{"formula": "AgBiF₄", "sg": "Cmmm", "xc": "HSE06@PBE", "calculated electronic band gap [eV]": 3.41}
{"formula": "Zr₂P₂ClBr", "case": "2D sheet, biaxially strained in plane by +2%", "xc": "hybrid DFT (HSE06)", "remark": "doubtful: the step to a band edge, which was taken from another method's bands, may not hold here", "calculated electronic band gap [eV]": 1.01}
{"formula": "NaAuTe", "sg": "P6₃/mmc", "xc": "DFT-PBE", "calculated electronic band gap [eV]": 0.00}
{"formula": "cubic perovskite lanthanum aluminium oxide", "case": "+2.25% biaxial strain parallel to (001)", "xc": "GW (G0W0@PBE)", "calculated electronic band gap [eV]": 4.26, "measured": "unstrained LaAlO3 (perovskite): band gap 5.6 eV (d-state bandgap)"}
{"formula": "Ir5Sn7", "sg": "I4mm", "xc": "revTPSS", "calculated electronic band gap [eV]": 0.00}
{"formula": "antifluorite dilithium selenide", "sg": "Fm3̄m", "case": "+1.5% biaxial strain parallel to (110)", "xc": "hybrid DFT (HSE06)", "calculated electronic band gap [eV]": 4.13}
{"formula": "orthorhombic zinc germanium dinitride", "sg": "Pna2₁", "xc": "HSE06+D3(BJ)", "calculated electronic band gap [eV]": 2.95, "measured": "band gap 3.4 eV (beta-NaFeO2-type orthorhombic, powder, UV-vis diffuse reflectance)"}
{"formula": "In3Ga2AlP6", "sg": "P3m1", "case": "+2.4% biaxial strain in the (0001) plane, other dimensions held", "xc": "DFT-PBEsol", "calculated electronic band gap [eV]": 0.54}
{"formula": "TiP-type zirconium monoarsenide", "xc": "DFT-PBEsol", "calculated electronic band gap [eV]": 0.00, "measured": "band gap 0 eV (metallic, no gap)"}
{"formula": "indium(II) telluride (InTe)", "case": "2D sheet, biaxially strained in plane by +1%", "xc": "hybrid DFT (HSE06)", "calculated electronic band gap [eV]": 1.80}
{"formula": "PbZnO2", "sg": "P4mm", "case": "on the lattice of SnZnO2", "xc": "HSE03", "calculated electronic band gap [eV]": 2.07}
{"formula": "ZrTi3Si4", "sg": "Pmmm", "case": "+2% uniaxial strain along [100], other dimensions held", "xc": "DFT (LDA)", "calculated electronic band gap [eV]": 0.00}
{"formula": "AlB3N4", "sg": "Imm2", "case": "at 8 GPa", "xc": "GFN1-xTB (tight binding)", "calculated electronic band gap [eV]": 1.44}
{"formula": "Hf3Cu", "sg": "Pm-3m", "xc": "DFT-PBEsol", "calculated electronic band gap [eV]": 0.00}
{"formula": "Mg2SSe", "sg": "R3m", "case": "at 3 GPa", "xc": "HSE06@PBE", "calculated electronic band gap [eV]": 3.78}
{"formula": "Ni₃Cd₃AlAs", "sg": "Pmm2", "case": "P = 7.5 GPa", "xc": "DFT (LDA)", "calculated electronic band gap [eV]": 0.00}
{"formula": "rock-salt MgSe", "sg": "Fm-3m", "xc": "PBEsol+SOC", "calculated electronic band gap [eV]": 1.63, "measured": "MgSe (zinc blende, F-43m): band gap 4.05 eV (300 K)"}
{"formula": "TiSi2O6", "sg": "C2", "case": "on the lattice of SnSi2O6", "xc": "DFT-PBE", "calculated electronic band gap [eV]": 4.24}
{"formula": "Ga4AlAs5", "sg": "Imm2", "case": "+2.25% uniaxial strain along [010], other dimensions held", "xc": "PBE0@PBE", "calculated electronic band gap [eV]": 1.84, "measured": "Al0.2Ga0.8As (alloy, F-43m): band gap 1.76 eV (film, low temperature, -400 mV bias, photocurrent onset)"}
{"formula": "Ba₂ZrTiO₆", "sg": "P4/mmm", "xc": "rSCAN", "calculated electronic band gap [eV]": 2.57, "measured": "Ba2ZrTiO6 (alloy, Pm-3m): band gap 3.3 eV (diffuse reflectance)"}
{"formula": "SnGeSiN₄", "sg": "Pm", "case": "+2% biaxial strain in (001), no Poisson relaxation", "xc": "DFT-PBE", "calculated electronic band gap [eV]": 1.21}
{"formula": "Sc₄In₃N₇", "sg": "R3̄m", "case": "+2% biaxial strain parallel to (0001)", "xc": "DFT-PBE", "calculated electronic band gap [eV]": 1.12}
{"formula": "Cr₂HfTiN₄", "sg": "P2/m", "case": "applied [100]–[010] shear of +3.6%", "xc": "DFT-PBEsol", "remark": "doubtful", "calculated electronic band gap [eV]": 0.00}
{"formula": "Hf₃Mo₃C₂N₄", "sg": "P3̄m1", "case": "P = 20 GPa", "xc": "DFT (r2SCAN)", "calculated electronic band gap [eV]": 0.00}
{"formula": "PbCdSTe", "sg": "R3m", "xc": "revPBE+U", "calculated electronic band gap [eV]": 0.37}
{"formula": "Ga3AlO6", "sg": "R3", "xc": "revPBE", "calculated electronic band gap [eV]": 3.07, "measured": "Al0.5Ga1.5O3 (alloy, monoclinic beta, C2/m): band gap 5.15 eV (film, XPS energy loss onset)"}
{"formula": "MgPbS₂", "sg": "Pmmn", "case": "+2% [100] uniaxial strain", "xc": "PBE+D3(BJ)", "calculated electronic band gap [eV]": 1.20}
{"formula": "dibismuth triselenide (Bi₂Se₃)", "case": "2D sheet, biaxially strained in plane by +2%", "xc": "DFT-PBE", "calculated electronic band gap [eV]": 0.68}
{"formula": "Ga₂SeS", "case": "2D sheet, biaxially strained in plane by +2%", "xc": "vdW-DF-cx", "calculated electronic band gap [eV]": 1.58}
{"formula": "YCd₃", "sg": "Fm3̄m", "case": "P = 1 GPa", "xc": "DFT-PBEsol", "calculated electronic band gap [eV]": 0.00}
{"formula": "Pd₂TeSe₃", "sg": "Pc", "case": "-4.5% biaxial strain parallel to (001)", "xc": "optB88-vdW", "calculated electronic band gap [eV]": 0.00}
{"formula": "Sr₂TiSnO₆", "sg": "P4/mmm", "case": "P = 2 GPa", "xc": "GLLB-SC", "calculated electronic band gap [eV]": 4.10}